{"formula": "NbTlOBr₄", "sg": "C2", "xc": "DFT (LDA)", "calculated E_g (direct) [eV]": 1.310}
{"formula": "Se₂S", "sg": "C2", "xc": "DFT (LDA)", "m_e* [m₀]": 0.28}
{"formula": "WTaSSe₃", "sg": "P3̄m1", "xc": "r2SCAN+D3(BJ)", "volume per atom [Å3/atom]": 20.6}
{"formula": "Mn2O3", "sg": "R-3c", "xc": "DFT (r2SCAN)", "remark": "doubtful: this method may have relaxed the cell to another structure than the given one", "largest atomic spin magnetic moment [Bohr magnetons]": 4.331, "experiment": "Mn2O3 (Pbca): ordered moment = 3.3 μB (for Mn, 2 K, neutron powder diffraction)"}
{"formula": "MgZnC", "sg": "P-43m", "xc": "r2SCAN0", "median photon energy of the optical transitions [eV]": 6.281}
{"formula": "RuCs₄O₄", "sg": "C2/m", "xc": "DFT (r2SCAN)", "a-axis length [Å]": 10.41, "length of lattice vector b [Å]": 6.707, "unit-cell parameter c [Å]": 6.713, "mass per unit volume [g cm⁻³]": 5.200, "nearest-neighbor distance averaged over all atoms [Å]": 2.367, "conventional unit cell angle β [degrees]": 108.4}
{"formula": "Al₂NbV₃N₂", "sg": "P3m1", "xc": "DFT (PBEsol)", "formation energy per atom [eV/atom]": -0.88}
{"formula": "hcp Cu", "sg": "P63/mmc", "case": "+4.5% biaxial strain in the (0001) plane", "xc": "DFT (r2SCAN)", "DOS within ~0.2 eV of E_F [states/eV per atom]": 0.302, "avg. Fermi velocity v_F [10⁵ m/s]": 10.11, "E_strained − E_unstrained [meV per atom]": 36.51, "average in-plane normal stress (+ tensile, − compressive) [GPa]": 10.41}
{"formula": "MoPO₅", "sg": "C2/c", "case": "at 2 GPa", "xc": "DFT (r2SCAN)", "calculated electronic band gap [eV]": 0.00}
{"formula": "Ta4W5", "sg": "C2/m", "xc": "DFT (PBEsol)", "volume per atom [Å3/atom]": 16.4}
{"formula": "Al₈Ir", "sg": "I4/mmm", "case": "-1.5% biaxial strain in the (110) plane", "xc": "DFT (r2SCAN)", "perpendicular strain ε_⊥ along the (110) normal [%]": 1.087}
{"formula": "Sn₂CuSb₃", "sg": "Cm", "case": "+0.5% biaxial strain in the (001) plane", "xc": "vdW-DF", "DOS within ~0.4 eV of E_F [states/eV per atom]": 0.222}
{"formula": "Co₃GeO₄", "sg": "I4̄2m", "xc": "hybrid DFT (HSE06)", "DOS within ~0.2 eV of E_F [states/eV per atom]": 0.226, "spin polarization near E_F [%]": -78.60, "largest atomic spin magnetic moment [Bohr magnetons]": 2.395}
{"formula": "Fe₆VNb", "sg": "P6̄m2", "xc": "DFT (r2SCAN)", "remark": "doubtful: it relaxed to a cell whose proportions differ from the given one's by over 8%", "magnetization M [μ_B/atom]": 1.38}
{"formula": "AlYSc₂N₄", "sg": "P4mm", "xc": "HLE17", "hole effective mass (harmonic mean over directions) [m₀]": 0.464}
{"formula": "GaAl₅Mn₂", "sg": "Pbam", "xc": "DFT (r2SCAN)", "remark": "not the ground state", "volume per atom [Å3/atom]": 14.9}
{"formula": "CdAg₂SiS₂Se₂", "sg": "C2", "case": "+0.8% uniaxial strain along [010]", "xc": "MGGAC", "calculated E_g (direct) [eV]": 1.739}
{"formula": "Ga₃PdCa₃Ge₂", "sg": "P6̄2m", "case": "+2% biaxial strain in the (0001) plane", "xc": "DFT (PBEsol)", "DOS within ~0.2 eV of E_F [states/eV per atom]": 0.298, "E_strained − E_unstrained [meV per atom]": 5.333, "average in-plane normal stress (+ tensile, − compressive) [GPa]": 2.368}
{"formula": "V8Ta", "sg": "I4/mmm", "xc": "MACE-MPA-0 (machine-learned potential)", "compression modulus [GPa]": 169}
{"formula": "Sb₂AsTe", "sg": "C2/m", "xc": "DFT (r2SCAN)", "DOS within ~0.4 eV of E_F [states/eV per atom]": 0.548, "Voigt–Reuss–Hill shear modulus [GPa]": 14.46, "VRH-averaged elastic modulus E [GPa]": 40.26, "frequency of the highest optical mode at Γ in the computed cell [cm^-1]": 146.0, "relative energy E_rel (reference: R3̄m ordering) [meV per atom]": 29.93, "Poisson's ratio from the Hill-averaged bulk and shear moduli": 0.392}
{"formula": "Fe4CoAl5", "sg": "P4/mmm", "xc": "MACE-MPA-0 (machine-learned potential)", "lowest zone-centre optic mode frequency (negative when imaginary) [cm^-1]": 107.0}
{"formula": "NbTaTiN₃", "sg": "P3m1", "case": "at 3 GPa", "xc": "DFT (r2SCAN)", "a-axis length [Å]": 3.044, "unit-cell parameter c [Å]": 7.651, "mass per unit volume [g cm⁻³]": 9.837, "nearest-neighbor distance averaged over all atoms [Å]": 2.150, "shortest N nearest-neighbour distance [Å]": 2.109, "longest N–neighbour distance in the first coordination sphere [Å]": 2.235}
{"formula": "C₁₄H₁₂Br₄", "sg": "P1̄", "xc": "r2SCAN+D3(BJ)-ATM", "calculated electronic band gap [eV]": 2.58}
{"formula": "MnFe2Ni", "sg": "P4/mmm", "case": "+1.6% biaxial strain in the (001) plane", "xc": "PBEsol+SOC", "remark": "doubtful", "magnetization M [μ_B/atom]": 0.76}
{"formula": "Pd2CuGa", "sg": "P4/mmm", "xc": "hybrid DFT (HSE06)", "compression modulus [GPa]": 158}
{"formula": "C₄H₁₂F₄O₂Se₂Sn₂", "sg": "P1̄", "case": "-1.2% uniaxial strain along [100]", "xc": "HSE06+D3", "remark": "doubtful: the cell may not be fully relaxed", "m_e* [m₀]": 1.42}
{"formula": "CdZn₂Mg₂Se₄Te", "sg": "Cm", "case": "R3m order with 20% unlike pairs", "xc": "DFT (PBEsol)", "total energy minus that of the Cm configuration in which 47% of pairs are unlike [meV per atom]": 4.056}
{"formula": "LiNbIrAl", "sg": "P-42m", "xc": "DFT (r2SCAN)", "a-axis length [Å]": 6.236, "unit-cell parameter c [Å]": 6.072, "mass per unit volume [g cm⁻³]": 8.974, "nearest-neighbor distance averaged over all atoms [Å]": 2.616, "shortest Al nearest-neighbour distance [Å]": 2.600, "longest Al–neighbour distance in the first coordination sphere [Å]": 3.118}
{"formula": "ZnHgS₂", "sg": "P6₃mc", "xc": "DFT (PBEsol)", "lowest zone-centre optic mode frequency (negative when imaginary) [cm^-1]": 24.27}
{"formula": "Nb₂SrO₆", "sg": "P3̄1m", "case": "-2.4% biaxial strain in the (0001) plane", "xc": "DFT (r2SCAN)", "m_e* [m₀]": 1.45}
{"formula": "Al₄Ni₂CoRh", "sg": "Amm2", "xc": "hybrid DFT (HSE06)", "DOS within ~0.2 eV of E_F [states/eV per atom]": 0.237, "spin polarization near E_F [%]": -0.84, "largest atomic spin magnetic moment [Bohr magnetons]": 1.378}
{"formula": "ZrPbAl₂O₆", "sg": "R3", "xc": "QSGW", "calculated E_g (direct) [eV]": 5.896, "median photon energy of the optical transitions [eV]": 10.51}